{"formula": "ordered Ba0.5Ca0.5Zr0.5Ti0.5O3", "sg": "F-43m, No. 216", "xc": "rigid-ion Morse (force field)", "atomic volume [Å³ per atom]": 13.2}
{"formula": "Ge2S3Se", "sg": "P3m1", "xc": "optB88-vdW", "atomic volume [Å³ per atom]": 21.2}
{"formula": "FeHf2O5", "sg": "Cmcm, No. 63", "xc": "PBE+U", "atomic volume [Å³ per atom]": 13.7}
{"formula": "TaMo3S5Se3", "sg": "Pm, No. 6", "case": "uniaxial strain ∥ [001]: +0.75%", "xc": "optB88-vdW", "atomic volume [Å³ per atom]": 20.1}
{"formula": "YSc4AlN6", "sg": "Pm, No. 6", "xc": "DFT (PBEsol)", "atomic volume [Å³ per atom]": 11.3}
{"formula": "Pb2CoZnO4", "sg": "P4/mmm, No. 123", "xc": "MACE-MPA-0 (machine-learned potential)", "atomic volume [Å³ per atom]": 16.3}
{"formula": "Cu", "sg": "Fm-3m", "lab value": "volume = 11.81 Å³/atom (diffraction)", "xc": "r²SCAN+rVV10", "atomic volume [Å³ per atom]": 11.3}
{"formula": "HfSSe", "sg": "P-3m1, No. 164", "xc": "r²SCAN+rVV10", "atomic volume [Å³ per atom]": 23.7}
{"formula": "TiSiC2", "sg": "R3m, No. 160", "xc": "MACE-MPA-0 (machine-learned potential)", "atomic volume [Å³ per atom]": 11.8}
{"formula": "ScTaO4", "sg": "P-4m2, No. 115", "xc": "DFT (PBEsol)", "atomic volume [Å³ per atom]": 10.4}
{"formula": "rock-salt HfN", "sg": "Fm-3m, No. 225", "lab value": "volume = 11.53 Å³/atom (diffraction)", "xc": "DFT (PBEsol)", "atomic volume [Å³ per atom]": 11.3}
{"formula": "YGaO3", "sg": "R32, No. 155", "xc": "SevenNet-l3i5+D3(BJ) (machine-learned potential)", "atomic volume [Å³ per atom]": 12.2}
{"formula": "Ge7Si", "sg": "P3m1", "case": "+1% biaxial strain in the (0001) plane", "xc": "DFT (PBE)", "atomic volume [Å³ per atom]": 24.0}
{"formula": "ZrTa2C3", "sg": "C2/c, No. 15", "xc": "DFT (PBE)", "atomic volume [Å³ per atom]": 11.7}
{"formula": "Bi2S3", "sg": "R-3m, No. 166", "lab value": "Bi2S3 (Pnma): volume = 25.11 Å³/atom (diffraction)", "xc": "DFT-LDA", "atomic volume [Å³ per atom]": 24.4}
{"formula": "Zr2CN", "sg": "P4/mmm, No. 123", "case": "uniaxial strain ∥ [001]: +1.5%", "xc": "DFT (PBEsol)", "atomic volume [Å³ per atom]": 12.4}
{"formula": "ordered Sn0.25Si0.25Ge0.5", "sg": "R3m, No. 160", "case": "+0.8% (0001) biaxial strain", "xc": "MACE-MPA-0 (machine-learned potential)", "atomic volume [Å³ per atom]": 25.5}
{"formula": "HfNb4N5", "sg": "Immm, No. 71", "case": "P = 10 GPa", "xc": "CHGNet 0.3.0 (machine-learned potential)", "atomic volume [Å³ per atom]": 10.7}
{"formula": "Mo", "sg": "Im-3m, No. 229", "lab value": "volume = 15.57 Å³/atom (diffraction)", "xc": "DFT (PBE)", "atomic volume [Å³ per atom]": 15.8}
{"formula": "BiPb2TaO6", "sg": "Amm2, No. 38", "xc": "SevenNet-l3i5 (machine-learned potential)", "atomic volume [Å³ per atom]": 18.0}
{"formula": "ZrS2", "sg": "P-3m1, No. 164", "xc": "PET-MAD-S 1.6+D3(BJ) (machine-learned potential)", "atomic volume [Å³ per atom]": 22.7}
{"formula": "Pb2SbNbO6", "sg": "Pmm2", "xc": "rev-vdW-DF2", "atomic volume [Å³ per atom]": 16.3}
{"formula": "ThPd", "sg": "Pnma", "lab value": "volume = 24.25 Å³/atom (diffraction)", "xc": "SevenNet-0 (machine-learned potential)", "atomic volume [Å³ per atom]": 24.7}
{"formula": "NbWHf2Ge8", "sg": "Pmmm, No. 47", "xc": "PBE+rVV10L", "atomic volume [Å³ per atom]": 16.9}